Calculated properties

With r2SCAN, we obtain for ordered Ge0.5SiSn0.5C (P3m1) a mean atomic volume of 15.6 Å3/atom.

With r2SCAN, we obtain for SrPtO3 (Cmcm) a mean atomic volume of 12.5 Å3/atom.

Calculations on Ga3PAsN (Imm2) with PBEsol yield a mean atomic volume of 17.6 Å3/atom.

With LDA, we obtain for MgYGaSn (Pmmm) a mean atomic volume of 21.2 Å3/atom.

With WC, we obtain for CaPtP (P-6m2) a mean atomic volume of 19.5 Å3/atom.

With r2SCAN, we obtain for Pt4AgTiCu4 (Pmmm) (-4.5% biaxial strain in the (100) plane) a mean atomic volume of 13.7 Å3/atom.

With rMS-RPBEl, we obtain for omega-Nb (P6/mmm) (+1.5% uniaxial strain parallel to [1-100]) a mean atomic volume of 18.3 Å3/atom. In experiments on unstrained Nb (Im-3m), the volume is 18.07 Å³/atom (diffraction).

With r²SCAN+D4, we obtain for CsMgN3O6 (R3) a mean atomic volume of 13.4 Å3/atom.